Computed values

[DFT (PBEsol)] orthorhombic SnAg₂SrGe in Imm2, #44: ΔH_f = -0.37 eV per atom
[PET-OMAD-S (machine-learned potential)] Cd3Zn2Te5 in I-4m2: V/N = 31.7 A^3/atom
[DFT (PBEsol)] trigonal Ca₂GeSe₃ in P3̄m1, #164: electron effective mass = 0.23 m_0
[PET-OMat-S (machine-learned potential)] monoclinic AgMo₃ in P2/m, #10: minimum optical phonon frequency ω_min at the Γ point (imaginary modes negative) = 63.44 cm⁻¹
[r2SCAN meta-GGA] orthorhombic AuK₃O₂ in Ibam, #72: minimum optical phonon frequency ω_min at the Γ point (imaginary modes negative) = 56.80 cm⁻¹
[vdW-DF3-opt1] BeMg2ZnSeTe3 in Amm2: harmonic mean of the directional hole effective masses = 0.338 m_0
[DFT-LDA] Na2Rh in Fm-3m: minimum optical phonon frequency ω_min at the Γ point (imaginary modes negative) = 163.6 cm⁻¹
[DFT (PBEsol)] LaIrAs2 in R-3m: elastic constant C33 = 149.9 GPa, elastic constant C44 = 77.53 GPa, Poisson's ratio ν_H in the Hill approximation = 0.281, longitudinal wave velocity of the polycrystalline aggregate = 4.617 km s⁻¹, polycrystalline transverse sound velocity = 2.549 km s⁻¹, θ_D from elastic constants = 311.7 K
[r²SCAN+SOC] tetragonal RuNb₃ in P4/mmm, #123: V/N = 16.9 A^3/atom
[DFT (PBEsol)] orthorhombic Hf₂PbSrO₆ in Imm2, #44: polycrystalline transverse sound velocity = 2.976 km s⁻¹, θ_D from elastic constants = 413.7 K
[r2SCAN meta-GGA] orthorhombic RuNbVTa in Imma, #74: V/N = 15.6 A^3/atom
[DFT (PBEsol)] monoclinic InZr₂C in Cm, #8: V/N = 17.9 A^3/atom
[r2SCAN meta-GGA] MgCd3SSe3 in R3m: minimum optical phonon frequency ω_min at the Γ point (imaginary modes negative) = 29.14 cm⁻¹
[DFT-LDA] cubic PtMoZr₂ in Fm3̄m, #225 (remark: without LO-TO splitting): top zone-centre optical mode = 210 cm⁻¹
[DFT (PBEsol)] Ga2GeSe in I-42d, at 6 GPa: minimum optical phonon frequency ω_min at the Γ point (imaginary modes negative) = 48.81 cm⁻¹
[DFT (PBEsol)] cinnabar cadmium telluride in P3₁21, #152, ε_biax = +1.2% in the (101̄0) plane (remark: without LO-TO splitting): top zone-centre optical mode = 163 cm⁻¹; vs measured: unstrained CdTe (F-43m): highest zone-centre phonon = 141 cm⁻¹ (Raman scattering)